Computed values

At the HSE06 hybrid DFT level, hexagonal radium calcium yttrium oxide (RaCa$_2$Y$_6$O$_{12}$) (P$\bar{6}$, #174) shows a calculated band gap of 4.67 eV.

Experimentally, Au (Fm-3m) has a band gap of 0 eV (a metal, no gap). According to revTPSS, fcc Au has a calculated band gap of 0.00 eV.

Experiment gives CuSbS2 (Pnma) a band gap of 1.5 eV (approximate). At the HSE06 hybrid DFT level, chalcostibite CuSbS2 (Pnma) shows a calculated band gap of 1.62 eV.

At the r²SCAN+rVV10 level, orthorhombic Hf-Sn compound Hf$_5$Sn$_2$ (Ibam, #72) shows a calculated band gap of 0.00 eV.

Experiment gives V6O13 (phase not stated) a band gap of 0.12 eV (100 K, insulating phase, approximate, angle-integrated photoemission gap, soft X-ray photoemission). At the HSE06 hybrid DFT level, monoclinic vanadium oxide (V$_6$O$_{13}$) (C2/m, #12) shows a calculated band gap of 0.00 eV.

As measured, Sr4Ta2O9 (cubic) has a band gap of 4.81 eV (powder). According to r²SCANh, trigonal strontium tantalum oxide (Sr$_4$Ta$_2$O$_9$) (P$\bar{3}$c1, #165) has a calculated band gap of 5.57 eV.

At the HSE06 hybrid DFT level, tetragonal lithium aluminum tin sulfide (LiAlSnS$_4$) (I$\bar{4}$, #82) shows a calculated band gap of 3.27 eV.

According to r2SCAN meta-GGA, orthorhombic yttrium cobalt germanide (Y$_2$Co$_3$Ge$_5$) (Ibam, #72) has a calculated band gap of 0.00 eV.

At the DD-RSH-CAM with spin-orbit coupling level, cubic zirconium tin oxide (Zr$_3$SnO$_8$) (P$\bar{4}$3m, #215) shows a calculated band gap of 6.69 eV.

At the DD-RSH-CAM with spin-orbit coupling level, orthorhombic copper magnesium indium sulfide (CuMg$_2$InS$_4$) (Pmn2$_1$, #31) shows a calculated band gap of 3.39 eV.

Measurements on Ba2V2O7 (P-1) find a band gap of 3.09 eV (powder, UV-visible absorption edge). At the r²SCANh level, triclinic barium vanadium oxide (Ba$_2$V$_2$O$_7$) (P$\bar{1}$, #2) shows a calculated band gap of 4.90 eV.

Experiment gives NaCuZrS3 (Cmcm) a band gap of 1.4 eV (powder, diffuse reflectance). At the r2SCAN meta-GGA level, orthorhombic sodium copper zirconium sulfide (NaCuZrS$_3$) (Cmcm, #63) shows a calculated band gap of 0.79 eV.

At the DD-r²SCANH with spin-orbit coupling level, zircon ThGeO$_4$ shows a calculated band gap of 6.98 eV.

At the HSE06 hybrid DFT level, rhombohedral TeS$_2$ (R$\bar{3}$m, #166) shows a calculated band gap of 0.89 eV.

Experimentally, Bi2Te2Se (R-3m) has a band gap of 0.3 eV (kawazulite, rhombohedral tetradymite-type, single crystal, 295 K, infrared reflectance with Kramers-Kronig analysis). According to GW (G₀W₀@r²SCAN), rhombohedral Bi$_2$Te$_2$Se (R$\bar{3}$m, #166) (start: r²SCAN) has a calculated band gap of 0.44 eV.

According to HSE06 hybrid DFT, monoclinic Cu$_2$CdSnTe$_3$Se (Cm, #8) has a calculated band gap of 0.65 eV.

According to HSE06 hybrid DFT, rhombohedral barium strontium oxide (Ba$_3$Sr$_4$O$_7$) (R$\bar{3}$m, #166) has a calculated band gap of 4.06 eV.

At the r²SCANh level, monoclinic CaGa$_2$O$_4$ shows a calculated band gap of 4.70 eV.

According to HSE06 hybrid DFT, monoclinic copper magnesium indium telluride (CuMgInTe$_3$) (Cm, #8) has a calculated band gap of 1.42 eV.

According to DD-r²SCANH with spin-orbit coupling, orthorhombic CdAsP (I2$_1$2$_1$2$_1$, #24) has a calculated band gap of 1.25 eV.

According to HSE06 hybrid DFT, monoclinic lanthanum silver telluride (La$_4$AgTe$_3$) (P2/c, #13) has a calculated band gap of 0.00 eV.

According to HSE06 hybrid DFT, orthorhombic C$_2$Cl$_4$F$_2$ (Pnma, #62) has a calculated band gap of 6.54 eV.

According to r²SCAN+rVV10, tetragonal Hf-Ir compound Hf$_3$Ir (I$\bar{4}$2m, #121) (no spin) has a calculated band gap of 0.00 eV.

According to HSE06 hybrid DFT, monoclinic neodymium gallium telluride (Nd$_3$GaTe$_2$) (C2/m, #12) (remark: 4f levels left out) has a calculated band gap of 0.00 eV.

According to r2SCAN meta-GGA, Yb2(CN2)3 (R-3c) has a calculated band gap of 0.35 eV.

At the r2SCAN meta-GGA level, tetragonal Fe-Co-Ga compound FeCo$_5$Ga$_2$ (P4/mmm, #123) shows a calculated band gap of 0.00 eV.

At the DD-r²SCANH with spin-orbit coupling level, Rb2AgNbSe4 (No. 70) shows a calculated band gap of 3.38 eV.

According to HSE06+D3, Rb2Na3InO4 (Pnnm) has a calculated band gap of 3.70 eV.

At the HSE06 hybrid DFT level, CaGd2Te4 (P2/m) shows a calculated band gap of 1.22 eV.

According to HSE06 hybrid DFT, rhombohedral Cs$_2$Zr(BO$_3$)$_2$ (R$\bar{3}$m, #166) has a calculated band gap of 5.22 eV.

According to r2SCAN meta-GGA, rocksaline MgMoN$_2$ has a calculated band gap of 0.85 eV.

In experiments on Mg3As2 (cubic, Ia-3), the band gap is 2.6 eV. At the HSE06 hybrid DFT level, beta-Mg$_3$As$_2$ shows a calculated band gap of 1.53 eV.